Simulation summary

## AcRh2Si2 (I4/mmm, #139), (102) facet
r2SCAN meta-GGA results
E_surf: 1.27 J m⁻²

## LaGaTe2 (R-3m, #166)
r2SCAN meta-GGA results
formation energy from the elements: -1.15 eV/atom

## BaMg2(AsO4)2 (R-3, #148)
r2SCAN meta-GGA results
shear modulus: 47 GPa
elastic modulus: 114 GPa

## wurtzite cadmium(II) oxide (P63mc, #186)
r2SCAN meta-GGA results
theoretical band gap Eg: 0.16 eV
lab value: CdO (Fm-3m): optical gap = 2.1 eV (mostly optical gaps, may exceed electronic gap)

## ordered HgIn0.5GaAl0.5S4 (C2, #5)
r2SCAN meta-GGA results
shear modulus: 20 GPa
elastic modulus: 51 GPa

## V3W2Pb2 (I4/mmm, #139)
r2SCAN meta-GGA results
ρ: 11.72 g/cc
cohesive energy of the solid: 4.96 eV/atom
density of states at the Fermi energy: 0.731 per eV per atom

## In3Te2Se2 (C2/m, #12), (201) facet
r²SCAN+rVV10 results
E_surf: 0.36 J m⁻²

## Zr7CuC6 (R-3, #148)
r2SCAN meta-GGA results
volume per atom: 13.8 Å³/atom

## tetragonal Cu3AsS4
HSE06 hybrid DFT results
theoretical band gap Eg: 1.18 eV
lab value: band gap = 1.2 eV

## Na2La2Cd4As2Se3S2 (R3m, #160)
r2SCAN meta-GGA results
theoretical band gap Eg: 0.00 eV

## NaLi2Ti8Ga7Al2 (P4/nmm, #129)
r²SCAN+rVV10 results
formation energy from the elements: -0.44 eV/atom

## CsBa3Cu3P3 (R3m, #160)
r²SCAN+rVV10 results
ρ: 4.88 g/cc
cohesive energy of the solid: 3.76 eV/atom
density of states at the Fermi energy: 0.312 per eV per atom

## wolframite-type NiMoO4 (P2/c)
r²SCAN+rVV10 results
bulk modulus B0: 174 GPa

## Y2Pd2O7 (Fd-3m, #227)
r²SCAN+rVV10 results
formation energy from the elements: -2.21 eV/atom

## CsCu2NbS4 (P2221, #17)
r²SCAN+rVV10 results
ρ: 3.64 g/cc
energy above the lowest-energy combination of other phases: 34 meV per atom
cohesive energy of the solid: 4.51 eV/atom

## SrZn3Te4 (I-42m, #121), (101) facet
r2SCAN meta-GGA results
E_surf: 0.28 J m⁻²